According to HSE06 hybrid DFT, ZrScNO₂ in Imma has an average volume per atom of 12.3 Å3/atom.
At the r2SCAN meta-GGA level, MgGeO3 in Pbca (-0.75% biaxial strain in the (001) plane) shows an average volume per atom of 11.2 Å3/atom. Experimentally, unstrained MgGeO3 (C2/c) has a volume of 10.88 Å³/atom (293 K, diffraction).
According to EAM (force field), the Pt-Cu-Al compound Pt₂Cu₃Al₅ in P4/mmm (ε_[110] = +1.2%, uniaxial) (remark: doubtful: it relaxed to a cell whose proportions differ from the given one's by over 8%) has an average volume per atom of 14.8 Å3/atom.
At the HISS level, the Ti-Nb compound TiNb₁₅ in Pm3̄m shows an average volume per atom of 17.8 Å3/atom.
According to SG4, Al₃In₃As₂Sb₄ in P3m1 has an average volume per atom of 29.6 Å3/atom.
At the PET-OMat-S (machine-learned potential) level, Pt3Ni in P4/mmm shows an average volume per atom of 14.4 Å3/atom.
According to MS0, Na2AgAuS2 in P-6m2 has an average volume per atom of 20.6 Å3/atom.
According to r2SCAN+rVV10, HCl in Fm-3m (at 1.5 GPa) has an average volume per atom of 11.1 Å3/atom. In the lab, HCl (Cmc21) at ambient pressure shows a volume of 19.77 Å³/atom (diffraction).
At the HSE06+D3 level, C₁₈H₁₂N₄ in P1̄ (ε_biax = +1.5% in the (001) plane) shows an average volume per atom of 11.0 Å3/atom. Measurements on unstrained C18H12N4 (P-1) find a volume of 11.19 Å³/atom (295 K, diffraction).
According to AM05, the Ti-Ni-Al-Ga compound Ti₂Ni₄AlGa in P4/mmm (remark: doubtful: it relaxed to a cell whose proportions differ from the given one's by over 8%) has an average volume per atom of 12.4 Å3/atom.
According to PET-OMAD-S (machine-learned potential), Zr₄Pt₇Ge₆ (zirconium platinum germanide) in Im3̄m has an average volume per atom of 16.5 Å3/atom.
According to DFT (PBEsol), the Ta-Cr compound Ta₁₁Cr in Cmmm has an average volume per atom of 17.2 Å3/atom.